PbHfS3 (Pnma): theory against experiment

### Volume
| source | value | notes |
|---|---|---|
| measured | 23.40 Å³/atom | diffraction |
| HSE06+D3 | 22.38 Å³/atom | calculated |
| SevenNet-l3i5 (machine-learned potential) | 24.78 Å³/atom | calculated |
| PET-OMAD-S+D3(BJ) (machine-learned potential) | 21.36 Å³/atom | calculated |
| r2SCAN+rVV10 | 23.48 Å³/atom | calculated |
| DFT-PBEsol | 22.44 Å³/atom | calculated |
| SevenNet-0 (machine-learned potential) | 24.99 Å³/atom | calculated |
| HSEsol | 22.4 Å³/atom | calculated |
| DFT (r2SCAN) | 24.29 Å³/atom | calculated |
| PET-OMat-S (machine-learned potential) | 23.35 Å³/atom | calculated |
| hybrid DFT (HSE06) | 22.84 Å³/atom | calculated |
| DFT-PBE | 24.84 Å³/atom | calculated |
| DFT (LDA) | 22.06 Å³/atom | calculated |

### Density
| source | value | notes |
|---|---|---|
| measured | 6.84 g/cm³ | orthorhombic, X-ray density |
| DFT (LDA) | 7.25 g/cm³ | calculated |
| DFT-PBE | 6.442 g/cm³ | calculated |
| hybrid DFT (HSE06) | 7.007 g/cm³ | calculated |
| HSE06+D3 | 7.15 g/cm³ | calculated |
| HSEsol | 7.15 g/cm³ | calculated |
| r2SCAN+rVV10 | 6.81 g/cm³ | calculated |
| DFT (r2SCAN) | 6.59 g/cm³ | calculated |